Computed values

Within HSE06, Zr₆CSb (R3̄) is found to have an enthalpy of formation of -0.51 eV atom⁻¹.
Ag₂SrP (I4̄m2) was studied in GGA-PBEsol, where its ρλ figure of merit for c-axis transport equals 15.46 10⁻¹⁶ Ω m².
Sn3GeO8 (P-4m2) was studied in LDA (remark: doubtful: it includes the strain energy of another functional's geometry), where its enthalpy of formation equals -1.76 eV atom⁻¹.
AlCo₄Si₃ (Im3̄m) was studied in r²SCAN+rVV10, where its enthalpy of formation equals -0.48 eV atom⁻¹.
Within r²SCAN+rVV10, PdLaGe (I4₁md) is found to have a volume of 22.9 A^3/atom.
Within r²SCAN, AlGaAsSb (P3m1) (-1.2% biaxial strain in the (0001) plane) is found to have a lattice parameter a of 4.113 Å, a length of lattice vector c of 6.914 Å, a crystal density of 4.809 g/cm3, an average nearest-neighbor distance of 2.501 Å, a smallest first-neighbour distance of antimony of 2.580 Å and a longest Sb bond length in the first coordination shell of 2.679 Å.
Within r²SCAN, rhombohedral AlBiO₃ (R3c) (+2.4% biaxial strain in the (11-20) plane) (remark: without LO-TO splitting) is found to have a highest-frequency Γ mode without LO–TO splitting of 725 cm⁻¹.
Mg3ZnSe4 (Cmmm) was studied in LDA (remark: doubtful: it includes the strain energy of another functional's geometry), where its enthalpy of formation equals -1.04 eV atom⁻¹.
Within TASK, Ac₄N₂Te₃ (C2/m) is found to have a CBM effective mass of 0.49 mₑ.
Cd₃Be₂Se₅ (R3m) was studied in GGA-PBEsol (remark: doubtful), where its mean electronic dielectric constant ε_∞ equals 7.284 and its long-wavelength index of refraction (isotropic average) equals 2.699.
Within r²SCAN, Ga₂InZnLa (Imm2) (on the lattice of LaAuInGa2) is found to have an electron-phonon resistivity at 300 K of 27.6 μΩ·cm.
LaTi2PdRh (Fmm2) was studied in mBEEF, where its volume equals 20.1 A^3/atom.
Within GFN1-xTB (tight binding), delta′-dititanium nitride (I4₁/amd) (-3% biaxial strain in the (100) plane, other dimensions held) is found to have an E(ε) − E(0) of 28.95 meV per atom and a mean in-plane normal stress in the tension-positive convention of -14.13 GPa.
Cd₂Pb₂S₃Se (R3̄m) was studied in PET-OMAD-S (machine-learned potential), where its B_0 equals 63 GPa.
Within GGA-PBEsol, RhAu₇ (Fm3̄m) (on the lattice of Ir7Rh) is found to have an electronic DOS in a window of about ±0.2 eV centered on the Fermi energy of 0.441 states/eV per atom.
Pt₃TaSc₂ (Immm) was studied in HSE06, where its theoretical band gap equals 0.00 eV.
Within HSE06+D3(BJ), sulfur trioxide (SO₃) (P2₁/c) (+2% biaxial strain in the (010) plane) is found to have a volume of 13.8 A^3/atom. Experiment gives unstrained SO3 (P21/c) a volume of 13.78 Å³/atom (diffraction).
HfCu₂P₂ (P3̄m1) was studied in BEEF-vdW (remark: without LO-TO splitting), where its highest-frequency Γ mode without LO–TO splitting equals 341 cm⁻¹.
TaSi (Pnma) was studied in r²SCAN, where its enthalpy of formation equals -0.43 eV atom⁻¹.
HgCuAgSiTe₄ (I4̄) was studied in r²SCAN, where its volume equals 29.7 A^3/atom.
magnesium cyanamide (MgCN₂) (R3̄m) (+2% biaxial strain in the (11-20) plane, other dimensions held) was studied in GLLB-SC, where its theoretical lowest direct bandgap equals 7.002 eV.
Ba₄PBiO (I4mm) was studied in PET-OMAD-S (machine-learned potential), where its B_0 equals 34 GPa.
barium zirconate (BaZrO₃) (Cmmm) was studied in r²SCAN+D3(BJ), where its enthalpy of formation equals -3.54 eV atom⁻¹. Measurements on BaZrO3 (Pm-3m) find a formation enthalpy of -1780 kJ/mol (298 K, Barin's thermochemical tables).
Within HISS, anticotunnite lithium oxide (-1% uniaxial strain along [010]) is found to have a theoretical lowest direct bandgap of 8.712 eV.
Within GGA-PBEsol, NbZrSc₂Ge₂ (P4̄m2) is found to have an enthalpy of formation of -0.71 eV atom⁻¹.
In₂Cu₂Co (P3m1) (at 16 GPa) was studied in HSE06 (remark: without LO-TO splitting), where its highest-frequency Γ mode without LO–TO splitting equals 262 cm⁻¹.
Li₂Ca₂SeTeF₂ (P4mm) was studied in GGA-PBEsol (remark: without LO-TO splitting), where its highest-frequency Γ mode without LO–TO splitting equals 429 cm⁻¹.
Within r²SCAN, Ni₄PtMn (Cmmm) is found to have a longest Pt bond length in the first coordination shell of 2.612 Å.
Within HISS, AuGeSb (P2₁3) (remark: doubtful) is found to have an electronic DOS in a window of about ±0.4 eV centered on the Fermi energy of 0.247 states/eV per atom.
Within r²SCAN, D022 Pd₃Nb (-1.5% biaxial strain in the (110) plane, other dimensions held) is found to have an average nearest-neighbor distance of 2.717 Å, a smallest first-neighbour distance of niobium of 2.717 Å and a longest Nb bond length in the first coordination shell of 2.767 Å.
Within r²SCAN+D3(BJ), UNI (P4/nmm) is found to have an enthalpy of formation of -1.75 eV atom⁻¹.
Within SOGGA11, MoNb₃S₈ (R3m) (+3% biaxial strain in the (0001) plane, other dimensions held) is found to have a theoretical band gap of 0.00 eV.